When Pb2ZrTiO6 (Pmm2) is calculated with PBE, the V/N is 14.3 Å^3/atom.
We ran PBEsol on CdPbSSe (R3m) and found that its V/N is 31.2 Å^3/atom.
When NbMnC (Pnc2) (ε_[001] = +2.4%, uniaxial) is calculated with PBEsol, the V/N is 11.7 Å^3/atom.
We ran MACE-MPA-0 (machine-learned potential) on corundum-type In2S3 and found that its V/N is 22.6 Å^3/atom. When it is measured, the volume is 21.83 Å³/atom (diffraction).
We ran PET-OMat-S (machine-learned potential) on ThSn (Pm-3m) and found that its V/N is 29.2 Å^3/atom.
We ran revPBE+D3(BJ) on wurtzite InSb (P63mc) and found that its V/N is 34.7 Å^3/atom. Measurements on InSb (F-43m) find a volume of 34.12 Å³/atom (diffraction).
We ran PBEsol on K2PbF4 (I4/mmm) and found that its V/N is 21.9 Å^3/atom.
We ran PBE+D3(BJ) on In5GaTe2Se4 (P3m1) ((0001) in-plane biaxial strain of +3.6%) and found that its V/N is 31.5 Å^3/atom.